[PET-OMat-S (machine-learned potential)] CoAl5 (No. 10): volume per atom = 14.7 Å³/atom
[rigid-ion Morse (force field)] α-PbO2-type titanium dioxide: volume per atom = 10.4 Å³/atom; vs measured: TiO2 (P42/mnm): volume = 10.40 Å³/atom (diffraction)
[PET-OMAD-S+D3(BJ) (machine-learned potential)] cubic barium stannate (No. 221): volume per atom = 13.8 Å³/atom; vs measured: volume = 13.87 Å³/atom (diffraction)
[GFN1-xTB (tight binding)] GeSi5 (No. 12): volume per atom = 22.4 Å³/atom
[MACE-MPA-0 (machine-learned potential)] Cd2Zn4S3Te2Se (No. 8): volume per atom = 25.8 Å³/atom
[SevenNet-l3i5 (machine-learned potential)] HfZr3C4 (No. 221): volume per atom = 13.0 Å³/atom
[DFT (PBEsol)] rock-salt zirconium carbide (No. 225): volume per atom = 12.7 Å³/atom; vs measured: volume = 12.98 Å³/atom (298 K, diffraction)
[MACE-MPA-0 (machine-learned potential)] Ga2NP (No. 156): volume per atom = 16.1 Å³/atom
[PBE+D3(BJ)] In3Se2S (No. 8): volume per atom = 28.3 Å³/atom
[rev-vdW-DF2] SnPb3O4 (I4mm): volume per atom = 19.8 Å³/atom
[MEAM (force field)] FeCoNi2 (No. 25): volume per atom = 11.3 Å³/atom
[DFT (PBEsol)] CsNa4Ba (No. 187): volume per atom = 47.5 Å³/atom
[DFT (PBEsol)] Mg2Y4GeSb3 (No. 38): volume per atom = 24.8 Å³/atom
[DFT-LDA] Ta2NbN3 (No. 46): volume per atom = 11.0 Å³/atom
[r2SCAN meta-GGA] Al6P2NAs3 (No. 157): volume per atom = 19.4 Å³/atom
[DFT (PBEsol)] Ni2Cu3 (No. 139): volume per atom = 10.9 Å³/atom
[DFT (PBEsol)] Zn3CdS4 (P-43m): volume per atom = 20.5 Å³/atom
[PW91] Zr2NC (No. 166): volume per atom = 12.7 Å³/atom
[MACE-MPA-0 (machine-learned potential)] Na2HgO2 (No. 139): volume per atom = 16.4 Å³/atom; vs measured: volume = 15.58 Å³/atom (diffraction)
[DFT (PBE)] body-centered tetragonal zinc oxide: volume per atom = 13.0 Å³/atom; vs measured: ZnO (P63mc): volume = 11.90 Å³/atom (298 K, diffraction)
[optB88-vdW] WSTe (No. 160): volume per atom = 22.3 Å³/atom
[MACE-MPA-0 (machine-learned potential)] KRbNO8Br (No. 22): volume per atom = 18.1 Å³/atom
[DFT (PBE)] niccolite (nickel arsenide): volume per atom = 14.5 Å³/atom; vs measured: volume = 14.07 Å³/atom (diffraction)
[MACE-MPA-0 (machine-learned potential)] ZrSnGeSiO8 (I-4): volume per atom = 10.6 Å³/atom